{"compound": "face-centered cubic Mg", "measured": "Mg (P63/mmc): volume 23.24 Å³/atom (diffraction)", "method": "SevenNet-l3i5 (machine-learned potential)", "V/N [A^3/atom]": 23}
{"compound": "MgP2SnS6", "system": "2D slab, strained +1.6% along both in-plane axes", "method": "PBEsol", "directionally averaged hole effective mass (harmonic mean) [m_0]": 0.768, "energy relative to the unstrained structure [meV/atom]": 3.414, "avg. in-plane σ_2D (tension > 0) [N/m]": 1.020}
{"compound": "Au3In4Sn2", "space_group": "P-3m1, No. 164", "method": "PBE", "remark": "doubtful: it includes the strain energy of another functional's geometry", "formation energy [eV/atom]": -0.2}
{"compound": "gamma-InSe", "measured": "formation enthalpy -118 kJ/mol (at 298 K)", "method": "r2SCAN+D3(BJ)", "remark": "doubtful: it includes the strain energy of another functional's geometry", "formation energy [eV/atom]": -0.7}